RuPt2NiSi4 (space group Pm) by r2SCAN (remark: doubtful: it includes the strain energy of another functional's geometry) → ΔEf -0.63 eV atom⁻¹
Ge4Si3Sn (space group No. 24) by LDA (remark: doubtful: it includes the strain energy of another functional's geometry) → ΔEf 0.08 eV atom⁻¹
HfO6Pb2Ti (space group No. 99), (100)-plane biaxial strain: -0.75% by PBE → atomic volume 13.7 Å3/atom
Al2As5B3 (space group No. 5) by PBE → ΔEf -0.06 eV atom⁻¹
Cl5Tl3Zn (space group No. 140) by PBEsol → CBM effective mass 0.74 m₀
AlBN2 (space group No. 156), shear strain of +2.25% between the [1-100] and [11-20] directions by PBE → lowest Γ-point phonon frequency excluding acoustic modes (imaginary reported as negative) 302.0 cm⁻¹
GeSi3 (space group No. 156) by PBE (remark: without LO-TO splitting) → highest Γ-point phonon frequency 481 cm⁻¹ [observed: Si0.75Ge0.25 (diamond-type random alloy, Fd-3m): highest zone-centre phonon = 502 cm⁻¹ (film, 300 K, Raman scattering)]
Au2Cu2NaP4 (space group No. 164) by PET-OMat-S (machine-learned potential) → lowest Γ-point phonon frequency excluding acoustic modes (imaginary reported as negative) 18.57 cm⁻¹
GaInO4Zn (space group No. 160), +2% uniaxial strain parallel to [11-20] by PBEsol → CBM effective mass 0.19 m₀ [observed: unstrained GaInO4Zn (amorphous): electron mass = 0.34 m_e]
Al2C3Zr5 (space group No. 166) by PBEsol → ΔEf -0.77 eV atom⁻¹
Mg4SeTe3 (space group No. 115), (100)-plane biaxial strain: +1.5% by TPSS → elastic strain energy 2.704 meV atom⁻¹, average in-plane normal stress (+ tensile, − compressive) 0.905 GPa
Zn3Ga2O6 (space group R3m), +3% shear strain between [11-20] and [1-100] by LDA → CBM effective mass 0.16 m₀